DFT results

HSEsol predicts that MoWC2 in #187 has a C33 of 1033 GPa, a C44 of 333.5 GPa, a Poisson's ratio from the Hill-averaged bulk and shear moduli of 0.212, a longitudinal wave speed cL in a polycrystal of 8.117 km/s, a transverse sound velocity vt of the polycrystalline aggregate of 4.909 km/s and an elastic-constant Debye temperature TD of 748.2 K. r2SCAN meta-GGA predicts that Y2GaAl4Si in #38 ((001) in-plane biaxial strain of +1.5%, no out-of-plane cell relaxation) (remark: doubtful) has an energy relative to the unstrained structure of 4.278 meV per atom. DFT (PBEsol) predicts that AgCd2GaS4 in #31 (under biaxial strain of -1.5% in the (001) plane) has an atomic volume of 22 Å³/atom. When unstrained AgCd2GaS4 (Pmn21) is measured, the volume is 23.30 Å³/atom (293 K, diffraction). optB88-vdW predicts that La2AlSi in #38 has an incompressibility of 56 GPa.